Within r2SCAN, the (311) surface of W$_3$Cr (Fm$\bar{3}$m, no. 225) is found to have a work function φ of 4.0 eV.
Within r2SCAN+rVV10, BaP$_2$ (P2$_1$/c, no. 14) is found to have a ΔH$_f$ of -1.0 eV per atom.
SrEr$_2$O$_4$ (Pnma, no. 62) was studied in DD-r2SCANH (remark: 4f levels left out), where its theoretical bandgap energy equals 6.5 eV.
Within r2SCAN+rVV10, Ta$_4$SiTe$_4$ (Pbam, no. 55) is found to have a V/N of 26 A^3/atom. In the lab, it shows a volume of 25.67 Å³/atom (diffraction).
Within r2SCAN+D4, Ti2PTe2 (R-3m) is found to have a ΔH$_f$ of -1.0 eV per atom.
Pd5Al6 (Immm) was studied in r2SCAN, where its V/N equals 15 A^3/atom.
The (10$\bar{1}$0) surface of Pt$_9$Cu$_3$B$_5$ (P$\bar{6}$2m, no. 189) was studied in RPBE, where its RPBE adsorption energy of H equals -0.45 eV, its RPBE adsorption energy of S equals -1.42 eV and its DFT-RPBE ΔΔE_ads(H − S) equals 0.97 eV.
Within r2SCAN, the (1$\bar{1}$0) surface of Y$_8$Sc$_7$MoO$_{24}$ (P$\bar{1}$, no. 2) is found to have a γ$_{surf}$ of 1.5 J m-2.